{"formula": "hexagonal Sr2Zn6Ga3", "sg": "No. 189", "xc": "MACE-MPA-0 (machine-learned potential)", "remark": "without LO-TO splitting", "highest zone-center phonon frequency [cm-1]": 174}
{"formula": "cubic BaPdSn", "sg": "No. 198", "case": "neutral V_Pd, cell size N_atoms = 24", "xc": "r2SCAN", "density of states within about 0.4 eV of the Fermi level [states/eV per atom]": 0.402}
{"formula": "cubic CuH3NCl", "sg": "No. 199", "case": "S_Cl, on 1 of 8 sublattice sites", "xc": "r2SCAN+D3(BJ)-ATM", "substitution energy [eV]": 1.8}
{"formula": "tetragonal GaAl3As2Sb2", "sg": "No. 115", "case": "Si_Ga, on 1 of 4 sublattice sites", "xc": "PET-OMat-S+D3(BJ) (machine-learned potential)", "substitution energy [eV]": 0.9}
{"formula": "antiperovskite rubidium auride oxide", "sg": "No. 221", "case": "N_O, on 1 of 7 sublattice sites", "xc": "r2SCAN", "theoretical widest gap near the Fermi level [eV]": 0.296, "theoretical gap between filled and empty levels [eV]": 0.000}
{"formula": "tetragonal CdAl2Te4", "sg": "No. 111", "case": "Ge_Al, on 1 of 8 sublattice sites", "xc": "r2SCAN", "lattice constant a [Å]": 6.032, "lattice constant c [Å]": 6.368, "mean distance from the doped site to its 4 nearest neighbours [Å]": 2.772, "change in volume per atom [%]": 0.617}
{"formula": "hexagonal Mn2Ge", "sg": "No. 189", "xc": "r2SCAN", "net magnetic moment [μB/atom]": 2.1}
{"formula": "monoclinic PbSn2S2Se", "sg": "No. 4", "case": "neutral Se_S, cell size N_atoms = 24", "xc": "r2SCAN", "theoretical widest gap near the Fermi level [eV]": 0.283, "theoretical gap between filled and empty levels [eV]": 0.283}
{"formula": "In4PAs3", "sg": "R-3m", "case": "(11-20) surface, 5.9 Å film", "xc": "r2SCAN", "density of states within about 0.2 eV of the Fermi level [states/eV per atom]": 0.685}
{"formula": "tetragonal ordered Si0.5Ge0.5", "sg": "No. 115", "case": "C_Ge (next to 2 Ge and 2 Si), on 1 of 32 sublattice sites", "xc": "LDA", "remark": "doubtful: it includes the strain energy of another functional's geometry", "substitution energy [eV]": 1.7}
{"formula": "Ti4In3", "sg": "P63/m", "case": "(10-10) surface, 13.8 Å film", "xc": "PET-OMat-S (machine-learned potential)", "surface energy [J/m2]": 1.5}
{"formula": "rhombohedral SrCu (11-20)", "sg": "No. 166", "case": "slab thickness = 8.5 Å", "xc": "r2SCAN+SOC", "work function [eV]": 2.8}
{"formula": "CaY2Au2CuIn3", "sg": "Amm2", "xc": "LDA", "remark": "doubtful: it includes the strain energy of another functional's geometry", "formation energy [eV/atom]": -0.7}
{"formula": "tetragonal SrIrPdGa2 (100)", "sg": "No. 129", "case": "slab thickness = 4.3 Å", "xc": "LDA", "remark": "doubtful: it includes the strain energy of another functional's geometry", "surface energy [J/m2]": 1.2}
{"formula": "monoclinic Ca2Pd6Sb", "sg": "No. 12", "xc": "rev-vdW-DF2", "density of states within about 0.2 eV of the Fermi level [states/eV per atom]": 0.474}
{"formula": "tetragonal Pb7S5Se2", "sg": "No. 139", "case": "neutral V_Se, 28-atom supercell, elemental reference states", "xc": "LDA", "remark": "doubtful: it includes the strain energy of another functional's geometry", "formation energy [eV]": 2.1}
{"formula": "rhombohedral CdHg3Zn3Te7", "sg": "No. 160", "case": "neutral Hg_Zn (site 2 of 3), 42-atom supercell, elemental reference states", "xc": "HSE06", "formation energy [eV]": 0.6}
{"formula": "tetragonal BaPd4SnP2", "sg": "No. 123", "case": "neutral Pd_Sn, cell size N_atoms = 32", "xc": "r2SCAN+SOC", "density of states within about 0.4 eV of the Fermi level [states/eV per atom]": 0.560}
{"formula": "GaVO4", "sg": "Cmcm", "case": "Nb substituting for V, 1 in 6", "xc": "r2SCAN", "lattice constant a [Å]": 5.617, "lattice constant b [Å]": 8.252, "lattice constant c [Å]": 6.022, "mean distance from the doped site to its 4 nearest neighbours [Å]": 1.847, "change in volume per atom [%]": 1.542}
{"formula": "monoclinic InAl2N2As", "sg": "No. 8", "xc": "vdW-DF2", "density of states within about 0.4 eV of the Fermi level [states/eV per atom]": 0.059}
{"formula": "trigonal Sc3Zn2Ga", "sg": "No. 164", "xc": "r2SCAN", "lattice constant a [Å]": 4.710, "lattice constant c [Å]": 5.778, "density [g/cm³]": 5.016, "mean distance to the nearest neighbour [Å]": 2.837, "shortest distance between two atoms [Å]": 2.821}
{"formula": "tetragonal Cu2HgO4", "sg": "No. 141", "case": "neutral Hg_Cu, 28-atom supercell, elemental reference states", "xc": "r2SCAN+D4", "formation energy [eV]": 2.0}
{"formula": "Ti2V2GaS8", "sg": "Imm2", "case": "(110) surface, 14.5 Å film", "xc": "HISS", "net magnetic moment [μB/atom]": 0.4}
{"formula": "LaH2Cl", "case": "neutral La vacancy in a sheet, 72-atom cell", "xc": "r2SCAN+D3(BJ)", "net spin moment of the cell [μB]": 1, "largest spin moment on one atom [μB]": 0.052}
{"formula": "W2Se3Te", "sg": "P2/m", "case": "I substituting for Te, 1 in 4", "xc": "r2SCAN+D3(BJ)", "theoretical widest gap near the Fermi level [eV]": 0.681, "theoretical gap between filled and empty levels [eV]": 0.000}
{"formula": "tetragonal Ca2Cu4SiAs3", "sg": "No. 115", "xc": "HSE06", "volume [Å³/atom]": 17}
{"formula": "SrGa2Te4", "sg": "Cccm", "case": "Ag substituting for Sr, 1 in 4", "xc": "HSE06", "theoretical widest gap near the Fermi level [eV]": 0.666, "theoretical gap between filled and empty levels [eV]": 0.000, "measured": "undoped SrGa2Te4 (I4/mcm): band gap 0.93 eV (powder, 295 K, diffuse reflectance)"}
{"formula": "Sc4GeS3", "sg": "I4/mmm", "case": "(100) surface, 13.1 Å film", "xc": "HSE06", "theoretical band gap [eV]": 0.0}
{"formula": "rhombohedral ordered Hg0.6Zn0.4Te", "sg": "No. 160", "xc": "HSE06", "volume [Å³/atom]": 33}
{"formula": "hexagonal CrIr3", "sg": "No. 194", "xc": "SCAN+rVV10", "density of states within about 0.4 eV of the Fermi level [states/eV per atom]": 0.617, "spin polarisation near the Fermi level [%]": 44.28, "largest spin moment on one atom [μB]": 1.492}
{"formula": "orthorhombic Mn2Fe2CoPd2Ni", "sg": "No. 69", "xc": "PBEsol", "net magnetic moment [μB/atom]": 1.9}
{"formula": "trigonal SrMn2F6 (10-11)", "sg": "No. 162", "case": "slab thickness = 14.0 Å", "xc": "HSE06", "ionization energy [eV]": 6.5}